DFT results

zeta-Zn13Co was studied in r2SCAN, where its shear modulus equals 45 GPa and its Young's modulus equals 118 GPa. Within r2SCAN+rVV10, hexagonal TiBaO3 is found to have a V/N of 13.1 Å³ per atom. Experiment gives TiBaO3 (P63/mmc) a volume of 13.21 Å³/atom (296 K, diffraction). Within r2SCANh, Al15InMg24N32 (P1) is found to have a computed energy gap including spin-orbit interaction of 3.85 eV, a mass per unit volume of 3.29 g/cm³ and an E_hull (compound itself excluded from the hull) of 111 meV per atom. OsSbTe (P21/c) was studied in r2SCAN+rVV10, where its V/N equals 22.4 Å³ per atom. Within HSE06, scheelite YLiF4 is found to have a computed Eg of 10.41 eV. In experiments on it, the band gap is 10.0 eV (scheelite). SnPdZr (F-43m) was studied in r2SCAN+rVV10, where its computed Eg equals 0.56 eV. MgTiN2 (R-3m) was studied in r2SCAN, where its shear modulus equals 170 GPa and its Young's modulus equals 405 GPa. Within r2SCAN+rVV10, Mo2AlNaO8 (C2/c) is found to have a net spin moment of 0.00 Bohr magnetons per atom. Within r2SCAN, FeNbO4 (C2/m) is found to have a shear modulus of 61 GPa and a Young's modulus of 163 GPa. MgAs2O6 (P-31m) was studied in HSE06, where its V/N equals 9.9 Å³ per atom. Ga16Zn8Ge7N32Po (I-42m) was studied in r2SCANh, where its computed Eg equals 1.55 eV. Within r2SCAN, the (001) surface of orthorhombic CaTiO3 (Pnma) is found to have an E_ads(O) with this run's functional of 2.91 eV. Within r2SCAN+U, a (010)-oriented surface of double perovskite Sc2MnNiO6 is found to have an E_surf of 1.73 J/m^2. NaTc3As2 (C2/m) was studied in r2SCAN, where its mass per unit volume equals 7.12 g/cm³, its E_hull (compound itself excluded from the hull) equals -33 meV per atom, its crystal binding energy relative to isolated atoms equals 4.58 eV atom⁻¹ and its density of states at the Fermi energy equals 0.45 per eV per atom. Within r2SCAN+rVV10, a neutral Se vacancy in Cu2Al2TeSe3 (C2) is found to have a vacancy-induced change in total magnetic moment of 0.00 μB. Within r2SCAN+U, CrAsO4 (I41md) is found to have a maximum on-site magnetic moment of 2.36 μB and a ferromagnetic stabilization energy relative to the lowest competing magnetic order of -13 meV per magnetic atom.